Calculations on Ag$_2$Y$_2$Te (Amm2) with DFT (PBEsol) yield an atomic volume of 26 Å3/atom.

Calculations on ScHfAl (P4/nmm) with DFT (PBEsol) yield a bulk elastic modulus of 78 GPa.

Calculations on AlTi$_4$ (I4/m) (keeping the Zr$_4$Al lattice) with DFT (PBEsol) yield a magnetic moment per atom of 0.1 μB per atom.

With hybrid DFT (HSE06), we obtain for GePb$_5$C$_2$ (Pmm2) an atomic volume of 26 Å3/atom.

With DFT (r2SCAN), we obtain for Ba2BeN2 (I4/mmm) (-0.75% uniaxial strain along [100]) a lowest ω$_{opt}$(Γ) (< 0 if imaginary) of 71.63 cm⁻¹.

Calculations on BaCa4Cd (P4/mmm) (+3% biaxial strain in the (001) plane) with r²SCAN+D3(BJ)+SOC yield an atomic volume of 41 Å3/atom.

Calculations on Co$_3$CrTa$_2$ (R$\bar{3}$m) with DFT (PBEsol) yield a mean density of states in a window of roughly ±0.4 eV centred on E$_F$ of 1.261 states/eV per atom, a Hill shear modulus of 136.8 GPa, a Hill Young's modulus E$_H$ of 351.5 GPa, an elastic modulus C$_{11}$ of 475.6 GPa, an elastic modulus C$_{12}$ of 162.0 GPa and an elastic modulus C$_{13}$ of 172.2 GPa.

With DFT (PBEsol), we obtain for LiNaS (P4/nmm) (remark: doubtful) a hole conductivity effective mass (directional harmonic mean) of 0.752 m_e.

Calculations on HgMn$_4$STe$_4$ (R3m) (keeping the Mg$_4$HgSTe$_4$ lattice) with PBEsol+DMFT yield a largest long-lived d-shell local moment in the paramagnetic state of 4.863 μB and a largest equal-time local magnetic moment of any d shell of 4.877 μB.

With rVV10, we obtain for Mo3S3Se2Te (P3m1) (+1.6% uniaxial strain along [1-100], other dimensions held) a lowest ω$_{opt}$(Γ) (< 0 if imaginary) of 19.43 cm⁻¹.

Calculations on In$_2$N (R$\bar{3}$m) with r²SCAN+D3(BJ) yield a mean density of states in a window of roughly ±0.2 eV centred on E$_F$ of 0.239 states/eV per atom.

With RPA@r²SCAN, we obtain for HfSc$_2$N$_3$ (P$\bar{3}$m1) a ΔE$_f$ of -2.0 eV per atom.

Calculations on PdCs$_2$F$_6$ (P$\bar{3}$m1) (under 20 GPa pressure) with DFT-LDA yield a relative permittivity ε$_r$ (electronic contribution, averaged over directions) of 3.607, a static refractive index n(0) averaged over directions of 1.899 and an optical birefringence (extraordinary minus ordinary) of 0.008.

Calculations on BeBaPH (P3m1) with r²SCAN+D3(BJ)-ATM yield a relative permittivity ε$_r$ (electronic contribution, averaged over directions) of 8.005 and a static refractive index n(0) averaged over directions of 2.829.

With Stillinger-Weber (force field), we obtain for ordered Cd$_{0.8}$Hg$_{0.2}$Se$_{0.2}$Te$_{0.8}$ (I$\bar{4}$) (-1.2% [110] uniaxial strain) an atomic volume of 32 Å3/atom.

Calculations on AlCo$_3$Ti$_2$ (P4/mmm) with DFT (PBEsol) yield a mean density of states in a window of roughly ±0.2 eV centred on E$_F$ of 0.731 states/eV per atom, a spin polarisation near the Fermi level of 34.11 %, a Hill shear modulus of 80.17 GPa, a Hill Young's modulus E$_H$ of 209.5 GPa, an elastic modulus C$_{11}$ of 259.9 GPa and an elastic modulus C$_{12}$ of 140.2 GPa.

With HSE06+D3, we obtain for InSiTe$_3$ (P$\bar{3}$1m) (+2.4% equibiaxial strain in (0001)) a calculated lowest direct band-gap energy E$_{dir}$ of 1.303 eV, an energy difference ΔE with respect to the unstrained lattice of 10.56 meV per atom and an average in-plane stress (tensile positive) of 2.176 GPa.

With optB88-vdW, we obtain for ordered Sc$_{0.25}$In$_{0.25}$Al$_{0.5}$N (Cm) an electron effective mass m* of 0.63 m_e.

With hybrid DFT (HSE06), we obtain for BiCuPdO (P4/nmm) a mean density of states in a window of roughly ±0.2 eV centred on E$_F$ of 0.409 states/eV per atom, an elastic modulus C$_{11}$ of 122.3 GPa, an elastic modulus C$_{12}$ of 90.91 GPa, an elastic modulus C$_{13}$ of 33.23 GPa, an elastic modulus C$_{33}$ of 36.08 GPa and an elastic modulus C$_{44}$ of -0.56 GPa.

With DFT (r2SCAN), we obtain for In$_4$ZnN$_4$S (R3m) (+1% equibiaxial strain in (0001)) an energy difference ΔE with respect to the unstrained lattice of 2.564 meV per atom and an average in-plane stress (tensile positive) of 2.494 GPa.

Calculations on CuAsS (P$\bar{3}$m1) with hybrid DFT (HSE06) yield a ΔE$_f$ of -0.2 eV per atom. Measurements on CuAsS (Pnma) find a formation enthalpy of -64.11 kJ/mol (298 K, EMF with Cu+ solid electrolyte).

With hybrid DFT (HSE06), we obtain for WNiP$_2$ (P6$_3$/mmc) a mean density of states in a window of roughly ±0.2 eV centred on E$_F$ of 0.185 states/eV per atom.

With hybrid DFT (HSE06), we obtain for Y2PdPtAu2Ag2 (C222) a mean density of states in a window of roughly ±0.4 eV centred on E$_F$ of 0.333 states/eV per atom, a maximum zone-centre phonon frequency ω$_{max}$ of the modelled cell of 198.2 cm⁻¹ and an enthalpy of mixing ΔH$_{mix}$ from the I$\bar{4}$m2 end members YPdAuAg and YPtAuAg of -2.382 meV per atom.

Calculations on Cu$_2$Ta (I4/mmm) with RPA@r²SCAN yield a ΔE$_f$ of 0.1 eV per atom.